Computed values

Crystal	Symmetry	Case	Functional	Remark	Computed bandgap energy [eV]	experimental value
NO2	P-1	at 8 GPa	DFT (LDA)	-	1.61	-
CaSc2ZrO6	R3	-	HSE03	-	5.85	-
ZnCdGa4O8	C2/m	[001], [010] shear strain component = +1.2%	BEEF-vdW	-	1.14	-
Li2CuAs	F-43m	-	B3LYP	-	1.80	-
B3As2Sb	Imm2	-	WC	-	0.76	-
SrYAl4	F-43m	(110) in-plane biaxial strain of +1%, no out-of-plane cell relaxation	HSE12s+SOC	-	0.00	-
Y2PdGa	P4/mmm	-	HISS	-	0.00	-
ordered CdS0.25Se0.75	Pmmm	in the Sn4SSe3 lattice	hybrid DFT (HSE06)	doubtful	0.40	-
Sr4Te2Br3Cl	Cm	-	rVV10	-	2.79	-
Nb5Sn	P2/m	-	r²SCAN+rVV10+SOC	-	0.00	-
GaBP2	P-4m2	+1% [001] uniaxial strain, lateral dimensions fixed	DFT-PBEsol	-	0.19	-
YIn2ScO6	P1	in the La2YScO6 lattice	hybrid DFT (HSE06)	-	3.06	-
CuGaS2	R-3m	-	hybrid DFT (HSE06)	-	1.61	CuGaS2 (I-42d): band gap = 2.53 eV
CsBe2BO3F2	R32	-	HSE06@PBE	-	7.92	optical gap = 8.23 eV (UV absorption edge)
Mg2Sc2Au2AgZn	P-4m2	-	HSEsol	-	0.00	-
Y4AsS3	I4/mmm	-	HSE12s	-	0.00	-